First-principles data

1. B2 ScPt: rVV10 average volume per atom 18.4 Å³/atom; vs experiment: volume 17.48 Å³/atom (diffraction)
2. ulexite (NaCaB5O6(OH)6·5H2O): revPBE average volume per atom 9.6 Å³/atom; vs experiment: volume 8.61 Å³/atom (diffraction)
3. tetragonal ordered In0.5Al0.5P (#122): rev-vdW-DF2 average volume per atom 23.1 Å³/atom
4. orthorhombic Ba1 O8 Se1 V2 (#62): LDA average volume per atom 13.1 Å³/atom; vs experiment: volume 14.02 Å³/atom (296 K, diffraction)
5. orthorhombic I3 K1 O13 V2 (#46): rev-vdW-DF2 average volume per atom 14.8 Å³/atom; vs experiment: volume 15.30 Å³/atom (293 K, diffraction)
6. FeAl (Pm-3m): r2SCAN average volume per atom 12.6 Å³/atom; vs experiment: volume 12.32 Å³/atom (diffraction)
7. antifluorite rubidium(I) oxide (#225): PET-MAD (a learned potential that was trained on r2SCAN), at its own relaxed structure and not DFT's average volume per atom 25.7 Å³/atom; vs experiment: volume 25.52 Å³/atom (diffraction)
8. orthorhombic disilver tungstate (#34): PBE0 average volume per atom 14.3 Å³/atom
9. C15 Laves phase CeIr2: revPBE+D3 average volume per atom 17.7 Å³/atom
10. EuPd2Si2 (I4/mmm): r2SCANh average volume per atom 17.9 Å³/atom
11. monoclinic I6 Te1 Tl2 (#14): B3LYP (remark: it relaxed far from the starting structure) average volume per atom 50.4 Å³/atom; vs experiment: volume 40.12 Å³/atom (diffraction)
12. α-ThSi2-type LaSi2 (I41/amd): AM05 average volume per atom 20.9 Å³/atom
13. orthorhombic strontium hafnium oxide (#62): PBE+D3 average volume per atom 13.7 Å³/atom
14. C15 LaPt2 (#227): BEEF-vdW average volume per atom 20.7 Å³/atom; vs experiment: volume 19.63 Å³/atom (diffraction)
15. monoclinic europium(III) tungstate (#15): RPBE average volume per atom 15.5 Å³/atom; vs experiment: volume 13.89 Å³/atom (diffraction)
16. beta-NaFeO2-type lithium gallium diselenide: HSEsol average volume per atom 22.8 Å³/atom; vs experiment: volume 22.98 Å³/atom (diffraction)